According to PBE, V3Fe3B (space group Fd-3m) has a lattice constant a of 10.90 Å.

According to PBEsol, copper (Cu) (space group I4/mmm) has a lattice constant a of 2.920 Å, a lattice constant c of 2.696 Å, a density of 9.181 g/cm³ and a mean distance to the nearest neighbour of 2.466 Å. As measured, Cu (fc cubic, Fm-3m) has a density of 8.96 g/cm³ (293 K).

At the PBEsol level, CdZnGeO4 (space group Imma) ((010) in-plane biaxial strain of +1.5%) shows a lattice constant a of 6.073 Å, a lattice constant b of 5.984 Å, a lattice constant c of 9.032 Å, a density of 6.362 g/cm³, a mean distance to the nearest neighbour of 1.975 Å and a shortest distance from O to its first shell of neighbours of 1.884 Å.

At the LDA level, AuSn4 (space group Ccce) (+1.2% [001] uniaxial strain) shows a lattice constant a of 6.468 Å, a lattice constant b of 11.63 Å, a lattice constant c of 6.471 Å, a density of 9.166 g/cm³, a mean distance to the nearest neighbour of 2.844 Å and a shortest distance from Au to its first shell of neighbours of 2.844 Å. Measurements on AuSn4 (Ccce) find a = 6.516 Å (298 K, Bond X-ray diffractometry, on the paper's own axes). Measurements on unstrained AuSn4 (Aea2) find a density of 8.931 g/cm³ (297.8 K, specific gravity of alloy at this composition).

At the PBEsol level, AgCd2AlS4 (space group Pmn2_1) ((001) in-plane biaxial strain of +1%) shows a lattice constant a of 8.127 Å, a lattice constant b of 6.936 Å, a lattice constant c of 6.516 Å, a density of 4.412 g/cm³, a mean distance to the nearest neighbour of 2.362 Å and a shortest distance from S to its first shell of neighbours of 2.262 Å.

At the r²SCAN level, BaAl2ZrO6 (space group I-42m) shows a lattice constant a of 5.312 Å, a lattice constant c of 7.602 Å, a density of 5.861 g/cm³ and a mean distance to the nearest neighbour of 2.017 Å.

According to r²SCAN, LaBiAl2O6 (space group I-42m) has a lattice constant a of 5.325 Å, a lattice constant c of 7.615 Å, a density of 7.656 g/cm³ and a mean distance to the nearest neighbour of 2.021 Å.

At the PBE level, PdAuAgPb (space group R-3m) (5 GPa) shows a lattice constant a of 4.715 Å, a lattice constant c of 23.16 Å, a density of 13.82 g/cm³ and a mean distance to the nearest neighbour of 2.873 Å.

At the PBE level, Ag6TeSe5 (space group P3m1) ((0001) in-plane biaxial strain of -1.5%) shows a lattice constant a of 4.366 Å, a lattice constant c of 19.20 Å, a density of 6.128 g/cm³, a mean distance to the nearest neighbour of 2.560 Å, a shortest distance from Ag to its first shell of neighbours of 2.558 Å and a longest distance from Ag to its first shell of neighbours of 2.758 Å.

According to rev-vdW-DF2, PtSiCSn (space group P3m1) ((0001) in-plane biaxial strain of -0.75%) has a lattice constant a of 3.240 Å, a lattice constant c of 14.14 Å, a density of 9.138 g/cm³, a mean distance to the nearest neighbour of 2.136 Å, a shortest distance from Sn to its first shell of neighbours of 2.150 Å and a longest distance from Sn to its first shell of neighbours of 2.220 Å.

At the r²SCAN level, NbMo3C2N2 (space group Pm) ((010) in-plane biaxial strain of -1.6%) shows a lattice constant a of 4.950 Å, a lattice constant b of 2.942 Å, a lattice constant c of 5.632 Å, a density of 8.763 g/cm³, a mean distance to the nearest neighbour of 2.167 Å and a shortest distance from Nb to its first shell of neighbours of 2.184 Å.

At the PBE level, CuPt-ordered GaAlAs2 (space group R3m) (-3% uniaxial strain along [1-100]) shows a lattice constant a of 3.988 Å, a lattice constant c of 20.01 Å, a density of 4.371 g/cm³, a mean distance to the nearest neighbour of 2.460 Å, a shortest distance from Ga to its first shell of neighbours of 2.465 Å and a longest distance from Ga to its first shell of neighbours of 2.497 Å.

According to PBE, GaAlAsBi (space group Pmm2) (+2% [001] uniaxial strain) has a lattice constant a of 4.268 Å, a lattice constant b of 4.281 Å, a lattice constant c of 6.230 Å, a density of 5.553 g/cm³, a mean distance to the nearest neighbour of 2.599 Å and a shortest distance from As to its first shell of neighbours of 2.546 Å.

At the PBE level, δ-Al3Ni2 (space group P-3m1) shows a lattice constant a of 4.042 Å, a lattice constant c of 4.905 Å, a density of 4.746 g/cm³ and a mean distance to the nearest neighbour of 2.444 Å. As measured, Al3Ni2 (P-3m1) has a = 4.04 Å (δ, hP5) and a density of 4.787 g/cm³ (X-ray).

At the PBEsol level, ordered GaP0.8As0.2 (space group R3m) (-1.6% [1-100] uniaxial strain) shows a lattice constant a of 3.835 Å, a lattice constant c of 47.59 Å, a density of 4.452 g/cm³, a mean distance to the nearest neighbour of 2.355 Å, a shortest distance from Ga to its first shell of neighbours of 2.350 Å and a longest distance from Ga to its first shell of neighbours of 2.441 Å.

At the PBE+U level, EuZnAl (space group Pnma) shows a lattice constant a of 7.741 Å, a lattice constant b of 4.707 Å and a lattice constant c of 7.753 Å.

At the PBE level, ordered LiTa0.5Nb0.5O3 (space group R3) ((0001) in-plane biaxial strain of -0.75%) shows a lattice constant a of 5.148 Å, a lattice constant c of 14.02 Å, a density of 5.941 g/cm³, a mean distance to the nearest neighbour of 1.934 Å, a shortest distance from Nb to its first shell of neighbours of 1.901 Å and a longest distance from Nb to its first shell of neighbours of 2.120 Å.

According to LDA, In3Ga2Al2P7 (space group R3m) ((10-10) in-plane biaxial strain of -1.2%) has a lattice constant a of 3.970 Å, a lattice constant c of 67.21 Å, a density of 4.142 g/cm³, a mean distance to the nearest neighbour of 2.365 Å, a shortest distance from Al to its first shell of neighbours of 2.323 Å and a longest distance from Al to its first shell of neighbours of 2.396 Å.

At the r²SCAN level, Ta5W2C7 (space group R-3m) shows a lattice constant a of 3.137 Å, a lattice constant c of 53.73 Å, a density of 14.76 g/cm³, a mean distance to the nearest neighbour of 2.205 Å, a shortest distance from C to its first shell of neighbours of 2.161 Å and a longest distance from C to its first shell of neighbours of 2.241 Å.

At the PBE+U level, Sr2MnSi2O8 (space group P4bm) shows a lattice constant a of 8.412 Å and a lattice constant c of 5.082 Å.

According to r²SCAN+D3(BJ), TaWS2Se2 (space group P-6m2) ((0001) in-plane biaxial strain of +3%) has a lattice constant a of 3.411 Å, a lattice constant c of 12.49 Å, a density of 7.744 g/cm³, a mean distance to the nearest neighbour of 2.521 Å, a shortest distance from W to its first shell of neighbours of 2.553 Å and a longest distance from W to its first shell of neighbours of 2.553 Å.

At the PBEsol level, BaSrHf2O6 (space group Amm2) shows a lattice constant a of 8.241 Å, a lattice constant b of 5.828 Å, a lattice constant c of 5.828 Å, a density of 8.044 g/cm³ and a mean distance to the nearest neighbour of 2.222 Å.

At the PBE level, ordered Ga0.5In0.5As0.5Sb0.5 (space group P3m1) shows a lattice constant a of 4.385 Å, a lattice constant c of 21.52 Å, a density of 5.298 g/cm³, a mean distance to the nearest neighbour of 2.637 Å, a shortest distance from Sb to its first shell of neighbours of 2.680 Å and a longest distance from Sb to its first shell of neighbours of 2.870 Å.

According to PBE, Sc5AlN6 (space group C2/m) ((001) in-plane biaxial strain of +2%) has a lattice constant a of 14.01 Å, a lattice constant b of 3.211 Å, a lattice constant c of 6.242 Å, a density of 4.083 g/cm³, a mean distance to the nearest neighbour of 2.220 Å and a shortest distance from Al to its first shell of neighbours of 2.184 Å.

According to PBE+U, Ba3Re2MnO9 (space group P6_3/mmc) has a lattice constant a of 5.927 Å and a lattice constant c of 14.13 Å.

According to PBEsol, ordered BiTa0.5Nb0.5O4 (space group Pm) (-1.5% [100] uniaxial strain) has a lattice constant a of 4.492 Å, a lattice constant b of 3.213 Å, a lattice constant c of 11.44 Å, a density of 8.249 g/cm³, a mean distance to the nearest neighbour of 2.048 Å and a shortest distance from Ta to its first shell of neighbours of 1.901 Å.

According to PBEsol, Si3Ge2Sn (space group P3m1) has a lattice constant a of 4.032 Å, a lattice constant c of 9.899 Å, a density of 4.150 g/cm³, a mean distance to the nearest neighbour of 2.428 Å, a shortest distance from Si to its first shell of neighbours of 2.396 Å and a longest distance from Si to its first shell of neighbours of 2.596 Å.

At the PBE+U level, CoZnMn4O8 (space group F-43m) shows a lattice constant a of 8.572 Å.

At the PBEsol level, SrPbRu2O6 (space group I-42m) ((110) in-plane biaxial strain of -1%) shows a lattice constant a of 5.494 Å, a lattice constant c of 7.861 Å, a density of 8.302 g/cm³, a mean distance to the nearest neighbour of 2.076 Å, a shortest distance from O to its first shell of neighbours of 1.962 Å and a longest distance from O to its first shell of neighbours of 1.999 Å.

At the PBEsol level, Cd4MnSe5 (space group R3m) (at 4 GPa) shows a lattice constant a of 4.188 Å, a lattice constant c of 50.83 Å, a density of 5.804 g/cm³, a mean distance to the nearest neighbour of 2.542 Å, a shortest distance from Mn to its first shell of neighbours of 2.444 Å and a longest distance from Mn to its first shell of neighbours of 2.488 Å.

At the PBE+U level, Mg2V2CrO8 (space group Cmce) shows a lattice constant a of 6.206 Å, a lattice constant b of 11.65 Å and a lattice constant c of 8.399 Å.

At the PBE level, Ba2TiSnO6 (space group P4/mmm) (+0.5% biaxial strain in the (001) plane) shows a lattice constant a of 4.140 Å, a lattice constant c of 8.170 Å, a density of 6.372 g/cm³, a mean distance to the nearest neighbour of 2.196 Å, a shortest distance from Ti to its first shell of neighbours of 1.962 Å and a longest distance from Ti to its first shell of neighbours of 2.070 Å.